Computed values

crystal & space group & system & functional & remark & result & expt. \\
\hline
polar orthorhombic (Pca21) Hf0.5Zr0.5O2 with Zn on 3.12% of the cation sites and compensating vacancies on 1.56% of the O sites & - & (001) film at -2% biaxial strain, one quasi-random Zr16Hf15ZnO63 cell & DFT-LDA & not checked against measurements & a-axis lattice constant 5.086 Å; unit-cell dimension along the b axis 4.895 Å; c 5.099 Å & - \\
perovskite SrTiO3 & - & (001) film at +3% biaxial strain, space group Ima2, pseudocubic axes a ≤ b & r2SCAN+rVV10 & not checked against measurements & a-axis lattice constant 4.014 Å; length of lattice vector b 4.014 Å; lattice constant c 3.816 Å; volume per formula unit 61.50 Å^3; average bond angle at the anions bridging octahedra 167.8 deg & - \\
beta-Ta2H & C222 & axes a < b < c & RPBE & - & cell parameter a 3.453 Å; length of lattice vector b 4.793 Å; lattice constant c 4.816 Å & a = 3.359, c = 3.398 Å (β, pseudo-cubic cell, gamma 90.5 deg, on the paper's own axes) \\
magnesium and hafnium co-doped zinc blende AlN, 16.7 at.% Mg and 16.7 at.% Hf on the cation sublattice & - & relaxed lattice parameters and positions (zero stress), one Al$_{32}$Mg$_{8}$Hf$_{8}$N$_{48}$ SQS, no configurational averaging & DFT-LDA & not checked against measurements & a-axis lattice constant 4.483 Å & - \\
ZrO$_{2}$ in the polar orthorhombic phase (space group Pca2_1, No. 29) with uncompensated V_O on 3.12% of O sites & - & (001) film, biaxial misfit strain -2%, Zr$_{32}$O$_{62}$ computational cell & DFT-LDA & not checked against measurements & a-axis lattice constant 5.108 Å; unit-cell dimension along the b axis 4.917 Å; c 5.087 Å & - \\
L12 TaRh$_{3}$ & Pm$\bar{3}$m, cubic & - & DFT (PBEsol) & - & cell parameter a 3.8467 Å & a = 3.86 Å \\
zincblende AlN with 33.3% Lu cation substitution & - & relaxed lattice parameters and positions (zero stress), one Al$_{32}$Lu$_{16}$N$_{48}$ SQS, no configurational averaging & DFT (PBEsol) & not checked against measurements & a-axis lattice constant 4.608 Å & - \\
polar orthorhombic (Pca21) HfO2 with Zr on 75% of the cation sites, with the dopants filling adjacent cation planes in turn, normal to the polar phase's c axis & - & stress-free, Zr24Hf8O64 cell & DFT-LDA & - & a-axis lattice constant 5.206 Å; unit-cell dimension along the b axis 5.006 Å; c 5.022 Å & - \\
cation-codoped polar orthorhombic Hf$_{0.5}$Zr$_{0.5}$O$_{2}$ containing La (12.5% of cation sites) and W (6.25% of cation sites) & - & relaxed lattice parameters and positions (zero stress), one Hf$_{13}$Zr$_{13}$La$_{4}$W$_{2}$O$_{64}$ SQS, no configurational averaging & DFT (PBEsol) & not checked against measurements & a-axis lattice constant 5.320 Å; unit-cell dimension along the b axis 5.114 Å; c 5.135 Å & - \\
zinc blende AlN with Ca on 8.33% of the cation sites and V on 4.17% of the cation sites & - & stress-free, one quasi-random Al42Ca4V2N48 cell & DFT-LDA & not checked against measurements & a-axis lattice constant 4.413 Å & - \\
full-Heusler LuPd$_{2}$Sn & - & - & RPBE & - & cell parameter a 6.792 Å & a = 6.64 Å (polycrystal, powder X-ray diffraction) \\
CaCu$_{5}$ & P6/mmm, hexagonal & - & DFT (r2SCAN) & - & cell parameter a 5.048 Å; lattice constant c 4.002 Å & a = 5.092, c = 4.086 Å (D2d) \\
cation-codoped polar orthorhombic Hf$_{0.5}$Zr$_{0.5}$O$_{2}$ containing La (6.25% of cation sites) and Ta (6.25% of cation sites) & - & (001) film, in-plane biaxial strain -2%, a single quasi-random Hf$_{14}$Zr$_{14}$La$_{2}$Ta$_{2}$O$_{64}$ configuration & DFT (PBEsol) & not checked against measurements & a-axis lattice constant 5.158 Å; unit-cell dimension along the b axis 4.970 Å; c 5.167 Å & - \\
polar orthorhombic (Pca21) HfO2 with uncompensated vacancies on 6.25% of the O sites & - & stress-free, Hf32O60 cell & r2SCAN+rVV10 & not checked against measurements & a-axis lattice constant 5.234 Å; unit-cell dimension along the b axis 5.011 Å; c 5.002 Å & - \\
Ca-Ti co-doped h-BN-like GaN (25% Ca, 25% Ti of cation sites), constrained to be planar & - & relaxed lattice parameters and positions (zero stress), one Ga$_{24}$Ca$_{12}$Ti$_{12}$N$_{48}$ SQS, no configurational averaging & DFT-LDA & not checked against measurements & a-axis lattice constant 3.501 Å; c 4.508 Å & - \\
polar orthorhombic (Pca21) Hf0.5Zr0.5O2 with Si on 6.25% of the cation sites and uncompensated vacancies on 1.56% of the O sites & - & stress-free, one quasi-random Hf15Zr15Si2O63 cell & hybrid DFT (HSE06) & not checked against measurements; the polar phase is strongly distorted & a-axis lattice constant 5.291 Å; unit-cell dimension along the b axis 5.026 Å; c 5.053 Å & - \\
AuCu3-type ScIn3 & Pm-3m & - & RPBE & - & cell parameter a 4.595 Å & a = 4.46 Å (diffraction) \\
Al$_{0.75}$Sc$_{0.25}$N in the flat-layer P6_3/mmc-type hexagonal structure (planarity imposed), 8.33% of cation sites occupied by Ga & - & Al$_{32}$Sc$_{12}$Ga$_{4}$N$_{48}$ SQS supercell, one configuration, coherent with wurtzite (0001) at -2% biaxial strain & DFT-LDA & not checked against measurements & a-axis lattice constant 3.140 Å; c 4.543 Å & - \\
ZrO$_{2}$:Y (Pca2₁, 6.25% cation-site substitution, 1.56% of O sites vacant for charge balance) & - & relaxed lattice parameters and positions (zero stress), one Zr$_{30}$Y$_{2}$O$_{63}$ SQS, no configurational averaging & DFT-LDA & - & a-axis lattice constant 5.220 Å; unit-cell dimension along the b axis 5.032 Å; c 5.060 Å & - \\
L12 YPd$_{3}$ & - & - & DFT (PBEsol) & - & cell parameter a 4.057 Å & a = 4.073 Å (diffraction) \\
rutile TiO2 with 1 Al for Ti and 1 V for Ti in 8 formula units & - & lowest arrangement found, stress-free, space group P1, the ideal rutile cell's axes a ≤ b & DFT-LDA & not checked against measurements & a-axis lattice constant 4.533 Å; length of lattice vector b 4.535 Å; lattice constant c 2.896 Å; volume per formula unit 29.76 Å^3; largest absolute difference between a cell angle and 90° 0.7 deg & - \\
bulk rock-salt TiN & - & equilibrium lattice at zero stress & r2SCAN+rVV10 & not checked against measurements & lattice constant a 4.222 Å & - \\
La$_{3}$Sn$_{5}$ & Cmcm, orthorhombic & b is the shortest and c the longest lattice vector & DFT (r2SCAN) & - & cell parameter a 10.470 Å; length of lattice vector b 8.396 Å; lattice constant c 10.701 Å & a = 10.352, b = 8.29, c = 10.652 Å (structure refinement, on the paper's own axes) \\
AlB2-type lutetium diboride & P6/mmm, hexagonal & - & DFT (r2SCAN) & - & cell parameter a 3.230 Å; lattice constant c 3.690 Å & a = 3.246, c = 3.704 Å (hexagonal) \\